Computed values

Calculations on Al₂InGaO₆ (space group P6̄m2) with DFT (PBEsol) yield an atomic volume of 11 Å³ per atom.
Calculations on ThB12 (space group Fm-3m) with DFT (PBEsol) yield an atomic volume of 8 Å³ per atom.
Calculations on SrCu₂O₃ (space group Cmmm) (at 4.5 GPa) with DFT (PBEsol) yield an atomic volume of 12 Å³ per atom.
Calculations on TiP-type zirconium monoarsenide with r2SCAN meta-GGA yield a softest optical mode frequency at q = 0 (negative if unstable) of 93.05 cm⁻¹.
As measured, unstrained SnCu (P63/mmc) has a volume of 19.33 Å³/atom (diffraction). Calculations on NiAs-type SnCu (space group P6₃/mmc) (-0.5% uniaxial strain along [0001]) with DFT (PBEsol) yield an atomic volume of 18 Å³ per atom.
As measured, SrTiO3 (Pm-3m) has a volume of 11.91 Å³/atom (diffraction). Calculations on strontium titanate (SrTiO₃) (space group R3m) with r2SCAN meta-GGA yield an atomic volume of 12 Å³ per atom.
Calculations on Hf₂SnGeO₈ (space group Cm) with DFT (PBEsol) (remark: doubtful) yield a hole effective mass mh* harmonically averaged over directions of 5.110 mₑ.
With DFT (PBEsol), we obtain for ordered AlP₀.₅As₀.₅ (space group R3m) (+1% biaxial strain in the (0001) plane, other dimensions held) a mean distance to the closest neighbouring atom of 2.406 Å, a shortest bond length from Al to its first coordination sphere of 2.379 Å and a longest Al–X distance (X = first-shell neighbor) of 2.466 Å.
Calculations on PdCu₇In₄ (space group P3̄m1) (+0.5% uniaxial strain along [11-20]) with DFT (PBEsol) yield an average transverse strain of -0.223 %.
With PET-OMat-S (machine-learned potential), we obtain for ordered Zr₀.₅Hf₀.₅N (space group P4/mmm) an incompressibility of 247 GPa.
Experiment gives Sr2CoTeO6 (P21/c) an ordered moment of 2.15 μB (for Co, at 2.9 K, by neutron diffraction, on a powder). Calculations on Sr₂CoTeO₆ (space group I4/m) with DFT (PBE) yield a density of states N(E) averaged over approximately EF ± 0.2 eV of 0.547 states/eV per atom, an electron spin polarization in an energy window around EF of -96.24 % and a maximum site-projected spin moment of 2.695 μB.
Calculations on K3Fe2ZnF9 (space group P4/mmm) with PBE+U yield a maximum site-projected spin moment of 3.790 μB.
Calculations on ZrSnO₄ (space group Pc) with HSE06 hybrid DFT yield a computed minimum direct energy gap of 4.856 eV.
Calculations on Na3OI (space group Pm-3m) (-1.2% biaxial strain in the (001) plane) with HSE06@PBE yield a computed minimum direct energy gap of 3.543 eV.
With DFT (PBEsol), we obtain for LaPdSn (space group F-43m) (remark: without LO-TO splitting) a highest optical phonon frequency at Γ of 137 cm⁻¹.
Calculations on spinel cadmium aluminum selenide (on the lattice of CdCr2Se4) with DFT-LDA yield an electron effective mass m* of 0.08 mₑ.
With CHGNet 0.3.0 (machine-learned potential), we obtain for LiMg (space group P6̄m2) (-0.75% biaxial strain in the (10-10) plane) (remark: without LO-TO splitting) a highest optical phonon frequency at Γ of 298 cm⁻¹.
With DFT (PBE), we obtain for GaAlPSb (space group R3m) a density of states N(E) averaged over approximately EF ± 0.2 eV of 0.039 states/eV per atom.
Calculations on IrCuF₈ (space group Imm2) (-0.75% uniaxial strain along [100]) with DFT (PBEsol) yield a cell length a of 6.352 Å, a b of 7.458 Å, a c lattice constant of 5.603 Å, a volumetric mass density of 5.102 g/cc, a mean distance to the closest neighbouring atom of 1.840 Å and a shortest bond length from Ir to its first coordination sphere of 1.859 Å.
Calculations on GeBiSb₃Te₇ (space group P3m1) (-1.2% biaxial strain in the (0001) plane) with rev-vdW-DF2 (remark: doubtful: the gap is so narrow that the bands may be inverted) yield a hole effective mass mh* harmonically averaged over directions of 0.046 mₑ.
Calculations on a two-dimensional structure of Fe₂AsCl (-0.8% uniaxial strain along a shortest lattice vector) with DFT (PBEsol) yield a density of states N(E) averaged over approximately EF ± 0.2 eV of 0.472 states/eV per atom, an electron spin polarization in an energy window around EF of 38.61 %, a maximum site-projected spin moment of 2.340 μB, an energy difference ΔE with respect to the unstrained lattice of -0.133 meV atom⁻¹ and a uniaxial stress (tension positive) of 0.145 N/m.
With LAK, we obtain for Hf₂TiNbN₄ (space group Pmmm) a density of states N(E) averaged over approximately EF ± 0.2 eV of 0.379 states/eV per atom.
Measurements on Ag (Fm-3m) find a shear modulus of 30.3 GPa (293 K, isotropic aggregate), a Young's modulus of 76 GPa (fcc, 293 K), a Poisson's ratio of 0.367 (fcc) and a longitudinal speed of sound of 3.636 km/s (298 K). With DFT (PBEsol), we obtain for Ag (space group Fm-3m) a density of states N(E) averaged over approximately EF ± 0.2 eV of 0.261 states/eV per atom, an avg. Fermi velocity vF of 14.21 10⁵ m/s, a G_VRH of 36.07 GPa, a modulus of elasticity (Hill average) of 98.28 GPa, a Poisson's ratio νH in the Hill approximation of 0.362 and a longitudinal sound speed in the polycrystalline material of 3.939 km/s.
In the lab, Zn2SiO4 (willemite, R-3) shows a band gap of 5.4 eV. With PBE+D4, we obtain for spinel zinc silicate a computed energy band gap of 2.6 eV.
With HSE06@PBE, we obtain for SnGeSi₂O₈ (space group C2) (+2.4% biaxial strain in the (100) plane) a computed minimum direct energy gap of 5.145 eV.
Calculations on Pb₂HfZrO₆ (space group P4mm) with DFT (PBEsol) yield a hole effective mass mh* harmonically averaged over directions of 0.575 mₑ.
With DFT (PBE), we obtain for Y₂In₃Al₂N₇ (space group R3m) a computed energy band gap of 1.5 eV.
Calculations on Ti₆CN₅ (space group C2/m) (-1.5% biaxial strain in the (001) plane) with PET-OMat-S (machine-learned potential) yield an atomic volume of 10 Å³ per atom.
Calculations on Mo₃ReSe₈ (space group Pmm2) with TPSS yield a computed energy band gap of 0.0 eV.
When unstrained NiMnSb (F-43m) is measured, the ordered moment is 3.85 μB (for Mn, XMCD sum rules). With DFT (PBEsol), we obtain for NiMnSb (space group I4̄m2) (on the lattice of AuMnSb) a density of states N(E) averaged over approximately EF ± 0.4 eV of 0.644 states/eV per atom and a maximum site-projected spin moment of 4.081 μB.
Calculations on Ru5Rh (space group Pmm2) with DFT (PBE) yield a cell length a of 2.722 Å, a b of 12.89 Å, a c lattice constant of 4.719 Å, a volumetric mass density of 12.20 g/cc and a mean distance to the closest neighbouring atom of 2.651 Å.
With r2SCAN meta-GGA, we obtain for HfVS₄ (space group P3̄m1) a magnetic moment of 0.2 μB per atom.